According to hybrid DFT (HSE06), beta-Li3PO4 (Pmn21) (-2% uniaxial strain along [100]) has a theoretical band gap of 7.89 eV. Experimentally, unstrained Li3PO4 (Pnma) has an optical gap of 8.16 eV (single crystal, 293 K, optical absorption edge at K = 100 cm-1).
At the HSE06@PBE level, KH (Fm-3m) shows a theoretical band gap of 4.50 eV.
At the hybrid DFT (HSE06) level, Zr2WSi2 (P4/mbm) shows a theoretical band gap of 0.00 eV.
At the DFT (PBEsol) level, KTlPb2Br6 (R3) shows a theoretical band gap of 2.32 eV.
According to DFT (r2SCAN), SnGeSi₇C₃ (No. 8) has a theoretical band gap of 0.00 eV.
At the r2SCAN+D3(BJ) level, Hg₃ZnP₈ (No. 12) shows a theoretical band gap of 0.00 eV.
At the DFT-LDA level, Pd₂ZrBaSb₂ (No. 164) (+3% (0001) biaxial strain) shows a theoretical band gap of 0.00 eV.
According to BEEF-vdW, Cr₄W (No. 87) has a theoretical band gap of 0.00 eV.
According to TM, Ga₂In₄P₅As (No. 156) (+3% uniaxial strain parallel to [11̄00]) has a theoretical band gap of 0.20 eV.
According to HSE06+D3(BJ), GeH₃BCl₅PPb (No. 11) (at 1 gigapascals) has a theoretical band gap of 1.88 eV.
At the DFT (r2SCAN) level, Sr3Cr2O8 (R-3m) (+0.75% uniaxial strain along [0001]) shows a theoretical band gap of 0.00 eV.
According to mBEEF, ZnMnZr₂ (No. 123) (at 2.5 gigapascals) has a theoretical band gap of 0.00 eV.
At the M08-SO level, MoO₃-II (+3% uniaxial strain parallel to [100]) shows a theoretical band gap of 6.98 eV. In the lab, unstrained MoO3 (Pnma) shows an optical gap of 3.05 eV (direct edge, optical spectra).
According to TPSSh, Au2CdSiS3Te (Cm) has a theoretical band gap of 0.92 eV.
According to DFT (PBEsol), GaAl6NP6 (Cm) has a theoretical band gap of 0.87 eV.
At the MS1 level, FeNbAs (No. 189) (remark: not the ground state; doubtful: it relaxed to a cell whose proportions differ from the given one's by over 8%) shows a theoretical band gap of 0.00 eV.